First-principles data

Compound & Space group & Case & Method & Remark & Result & measured \\
\hline
Al$_{2}$InN$_{7}$Y$_{4}$ & R3m & - & PET-MAD-S 1.6 (machine-learned potential) & without LO-TO splitting & highest Γ-point phonon frequency 656 1/cm & - \\
MoWAl4 & Cmmm & - & GGA-PBEsol & - & mean atomic volume 15.1 Å³ per atom & - \\
Al$_{2}$InN$_{6}$Sc$_{3}$ & P$\bar{3}$m1 & - & r²SCAN & - & E$_{f}$ -1.46 eV per atom & - \\
In$_{2}$La$_{5}$N$_{2}$Sc & I4/mmm & - & GGA-PBEsol & doubtful: the cell and its end members may not have kept one structure & ΔE$_{mix}$ vs. Pm$\bar{3}$m Sc$_{3}$InN and Pm$\bar{3}$m La$_{3}$InN 37.01 meV atom⁻¹ & - \\
cobalt cyanamide (CoCN$_{2}$) & P6$_{3}$/mmc & ε$_{biax}$ = -1% in the (0001) plane & r²SCAN & - & density of states within about 0.2 eV of the Fermi energy 0.329 states/eV per atom; E(ε) − E(0) 1.445 meV atom⁻¹; average in-plane normal stress (+ tensile, − compressive) -2.650 GPa & - \\
Co$_{2}$Fe$_{3}$Ni & P2/m & - & SCAN+rVV10 & - & density of states within about 0.4 eV of the Fermi energy 0.694 states/eV per atom; spin polarization P close to the Fermi level -63.55 %; highest spin magnetic moment among all atomic sites 2.948 μB & - \\
In4Se5S & Cm & - & HSE06+D3(BJ) & - & computed smallest valence-to-conduction band gap at the same k-point 1.248 eV & - \\
Al$_{4}$S$_{3}$Se$_{3}$ & Cm & -0.5% axial strain in the [001] direction & PET-OMAD-S+D3(BJ) (machine-learned potential) & - & lowest zone-centre optic mode frequency (negative when imaginary) 53.63 1/cm & - \\
CdGeLi$_{2}$Se$_{4}$ & I$\bar{4}$2m & - & HSE & - & computed smallest valence-to-conduction band gap at the same k-point 2.124 eV & CdGeLi2Se4 (Pna21): band gap = 2.5 eV (powder, diffuse reflectance) \\
S$_{2}$Te$_{3}$Zn$_{5}$ & I$\bar{4}$m2 & - & GGA-PBEsol & - & mean atomic volume 24.2 Å³ per atom & - \\
K2TeBr4 & I4/mmm & - & GGA-PBEsol & doubtful & m$_{h}$* (harmonic average over directions) 3.866 m₀ & - \\
Bi2Se2IBr & Pm & +0.8% uniaxial strain along [001] & DFT-LDA & - & mean atomic volume 31.4 Å³ per atom & - \\
CuIr$_{2}$Pt & P4/mmm & - & HSE & - & computed band gap E$_{g}$ 0.00 eV & - \\
CuPt$_{5}$Zn$_{2}$ & I4/mmm & lattice parameters set to Mg$_{2}$Pt$_{5}$Cu values & GGA-PBEsol & doubtful & density of states within about 0.2 eV of the Fermi energy 0.612 states/eV per atom & - \\
AlCuHg$_{2}$Se$_{4}$ & I$\bar{4}$ & - & mBEEF & doubtful: it includes the strain energy of another functional's geometry & E$_{f}$ -0.45 eV per atom & - \\
Ga3P2As & Pmn21 & - & HISS & - & computed smallest valence-to-conduction band gap at the same k-point 2.287 eV & - \\
Zr3AgZn2 & P4/mmm & +1.6% biaxial strain in the (001) plane & GGA-PBEsol & - & lowest zone-centre optic mode frequency (negative when imaginary) 82.17 1/cm & - \\
IrPtW$_{2}$ & I4/mmm & - & MACE-MPA-0 (machine-learned potential) & - & G$_{Hill}$ 189.1 GPa; polycrystalline Young's modulus (Hill) 479.4 GPa; C$_{11}$ 528.2 GPa; C$_{12}$ 297.0 GPa; C$_{13}$ 202.8 GPa; C$_{33}$ 631.6 GPa & - \\
As$_{2}$Cd$_{2}$PSbSi$_{2}$ & C2 & - & r²SCAN+SOC & - & mean atomic volume 24.7 Å³ per atom & - \\
InNbO$_{2}$ & R$\bar{3}$m & - & GGA-PBEsol & - & mean atomic volume 14.1 Å³ per atom & - \\
Hf$_{2}$OSe & R3m & - & HSE & - & mean atomic volume 15.3 Å³ per atom & - \\
Cs$_2$AuBr & R-3m & - & WC & - & electron band mass 0.43 m₀ & - \\
S$_{5}$SeSn$_{3}$ & P3m1 & ε$_{biax}$ = +0.75% in the (0001) plane & rVV10 & without LO-TO splitting & highest Γ-point phonon frequency 318 1/cm & - \\
InAl4P4Sb & R3m & -1.5% uniaxial strain along [11-20] & HSE & - & computed band gap E$_{g}$ 0.73 eV & - \\